First-principles data

| Formula | Space group | Case | Functional | Remark | Result | lab value |
|---|---|---|---|---|---|---|
| A15 elemental iron | - | (001) in-plane biaxial strain of +2.4% | MACE-MPA-0 (machine-learned potential) | - | elastic strain energy 13.22 meV per atom; average of the two in-plane principal stresses (tension taken as positive) 7.435 GPa | - |
| MgZn3O4 | R-3m | - | rigid-ion Morse (force field) | - | volume per atom 9.2 Å³/atom | - |
| HfAuCoZn | F-43m | - | SCAN | not the ground state | magnetic moment per atom 0.46 μB/atom | - |
| anatase HfO2 | I41/amd | - | PET-OMAD-S+D3(BJ) (machine-learned potential) | - | volume per atom 13.6 Å³/atom | HfO2 (P21/c): volume = 11.53 Å³/atom (diffraction) |